| Compound | Space group | Case | measured | Functional | Remark | Longitudinal speed of sound in a polycrystal [km/s] | Transverse speed of sound in a polycrystal [km/s] | Elastic Debye temperature [K] |
|---|---|---|---|---|---|---|---|---|
| LaOs4Bi12 | Im-3 | - | - | PET-MAD-S 1.6 (machine-learned potential) | - | 3.350 | 1.852 | 204.6 |
| WZ GaAs | - | - | GaAs (F-43m): longitudinal speed of sound = 5.15 km/s (acoustic velocity for backward Brillouin scattering), transverse speed of sound = 3.35 km/s (single crystal, 300 K, piezoelectrically active shear mode), Debye temperature = 344 K (0 K) | DFT (PBE) | - | 4.717 | 2.801 | 321.4 |
| Ga3YN4 | P-43m | on the lattice of Ga3InN4 | - | PET-MAD-S 1.6 (machine-learned potential) | - | 6.801 | 3.224 | 467.1 |
| Na3BiSe3 | P213 | - | - | PET-OMAD-S (machine-learned potential) | - | 2.805 | 1.589 | 180.4 |
| La3Pt3As4 | I-43d | - | - | PET-MAD-S 1.6 (machine-learned potential) | - | 3.830 | 1.985 | 235.5 |
| zinc blende CdTe | No. 216 | - | longitudinal speed of sound = 3.4 km/s (zincblende, 300 K), transverse speed of sound = 1.7 km/s (zincblende, 300 K), Debye temperature = 160 K (calorimetric, limit T to 0 K) | MACE-MPA-0 (machine-learned potential) | - | 3.000 | 1.477 | 148.4 |
| cubic As<sub>2</sub>Os<sub>2</sub>O<sub>7</sub> | No. 227 | - | - | SevenNet-0 (machine-learned potential) | - | 6.482 | 3.195 | 468.9 |
| fcc Cu | - | - | longitudinal speed of sound = 4700 m/s (typical value), transverse speed of sound = 2325 m/s (293 K), Debye temperature = 315 K (3-layer polytype, calorimetric, Debye curve matched to heat capacity at half of 3R) | SevenNet-0 (machine-learned potential) | - | 4.649 | 2.056 | 303.6 |
| L12 NbCo<sub>3</sub> | No. 221 | - | - | PET-OMat-S (machine-learned potential) | - | 6.107 | 3.433 | 495.3 |
| zinc blende HgTe | - | - | longitudinal speed of sound = 2.76 km/s (298 K), Debye temperature = 147.5 K (calorimetric, limit T to 0 K) | PET-MAD-S 1.6 (machine-learned potential) | - | 2.556 | 1.086 | 111.1 |
| Pd | Fm-3m | - | longitudinal speed of sound = 4540 m/s, or 4.54 km/s (fcc, 293 K), transverse speed of sound = 1900 m/s (fcc), Debye temperature = 275 K (from elastic constants, elastic constants extrapolated to 0 K) | SevenNet-0 (machine-learned potential) | - | 4.423 | 1.974 | 266.1 |
| cubic NbNi<sub>4</sub>Sn | No. 216 | - | - | PET-OMat-S (machine-learned potential) | - | 5.088 | 2.254 | 319.6 |
| antifluorite Mg<sub>2</sub>Sn | No. 225 | - | Debye temperature = 340 K (from elastic constants, from measured elastic constants) | PET-OMat-S (machine-learned potential) | - | 4.203 | 2.289 | 255.8 |
| double perovskite Cs<sub>2</sub>InSbBr<sub>6</sub> | - | - | - | DFT (PBEsol) | doubtful | 2.573 | 1.292 | 128.2 |
| PdCd3 | Pm-3m | - | - | PET-MAD-S 1.6 (machine-learned potential) | - | 3.430 | 1.549 | 196.2 |
| cubic Ca<sub>3</sub>SnO | No. 221 | cell parameters taken from Sr<sub>3</sub>SnO | - | DFT (PBE) | - | 4.276 | 2.934 | 314.1 |
| cubic SrSnO3 | Pm-3m | - | - | PET-OMAD-S (machine-learned potential) | - | 6.600 | 3.812 | 530.8 |
| half-Heusler ScPtSb | - | - | - | PET-OMAD-S (machine-learned potential) | - | 4.353 | 2.359 | 284.3 |
| rock salt TiN | - | under 10 GPa | TiN (B1, Fm-3m) at ambient pressure: Debye temperature = 636 K (calorimetric, computed per mole of metal atoms only, low-temperature specific heat); TiN (Fm-3m) at ambient pressure: longitudinal speed of sound = 9.4 km/s (Brillouin scattering), transverse speed of sound = 5.72 km/s (Brillouin scattering) | CHGNet 0.3.0 (machine-learned potential) | - | 8.752 | 3.770 | 603.9 |
| VFe3N | Pm-3m | - | - | SevenNet-l3i5 (machine-learned potential) | - | 5.417 | 2.660 | 410.6 |
| cubic SrTiO<sub>3</sub> | No. 221 | cell parameters taken from SrFeO<sub>3</sub> | unstrained SrTiO3 (perovskite, Pm-3m): transverse speed of sound = 4.778 km/s (298 K, Hill average of single-crystal elastic constants, ultrasonic pulse), Debye temperature = 689.6 K (298 K, from elastic constants, from room-temperature elastic constants); unstrained SrTiO3 (perovskite, cubic, Pm-3m): longitudinal speed of sound = 8.029 km/s (298 K, Hill average of single-crystal constants, ultrasonic pulse) | SevenNet-0 (machine-learned potential) | - | 7.980 | 4.524 | 654.3 |
| Ge5Si9 | Cm | - | - | GFN1-xTB (tight binding) | - | 6.487 | 3.603 | 421.2 |
| TlCl | Pm-3m | - | longitudinal speed of sound = 2.271 km/s (CsCl type, 298 K, Hill average from single-crystal constants, ultrasonic pulse), transverse speed of sound = 1.159 km/s (CsCl type, 298 K, Hill average from single-crystal constants, ultrasonic pulse), Debye temperature = 125 K (from elastic constants) | PET-MAD-S 1.6 (machine-learned potential) | - | 2.384 | 1.239 | 135.5 |
| B20 CoGe | No. 198 | - | Debye temperature = 403 K (calorimetric, T^3 term of the low-temperature heat capacity) | DFT (r2SCAN) | - | 5.689 | 3.091 | 448.1 |